At the BEEF-vdW, with its ensemble's spread level, Th3Si2 in #127 shows a formation energy from the elements of -0.7 eV atom⁻¹. In experiments on Th3Si2 (P4/mbm), the formation enthalpy is -284.9 kJ/mol (tetragonal, 298 K).
At the MS2 level, C14 zirconium dialuminide in #194 shows a formation energy from the elements of -0.6 eV atom⁻¹. Experimentally, it has a formation enthalpy of -147 kJ/mol (298.15 K, value recommended from a review of earlier thermodynamic measurements).
According to DFT-PBE, LaRhO3 in Pnma has a formation energy from the elements of -2.1 eV atom⁻¹.
According to PBE0, B2 ScAg in Pm-3m has a formation energy from the elements of -0.2 eV atom⁻¹. In experiments on ScAg (Pm-3m), the formation enthalpy is -52.5 kJ/mol, or -0.272 eV/atom.
At the B3LYP level, full-Heusler Co2TiSn shows a formation energy from the elements of -0.3 eV atom⁻¹. When it is measured, the formation enthalpy is -154 kJ/mol (powder, 298 K, high-temperature direct synthesis calorimetry).
According to vdW-DF2, monoclinic Ga2S3 in Cc has a formation energy from the elements of -0.7 eV atom⁻¹. Experimentally, it has a formation enthalpy of -516.3 kJ/mol, or -1.07 eV/atom (298 K).
At the LAK level, RhSn2 in #140 shows a formation energy from the elements of -0.2 eV atom⁻¹.
At the HSE06+D3 level, olivine lithium magnesium phosphate shows a formation energy from the elements of -2.7 eV atom⁻¹.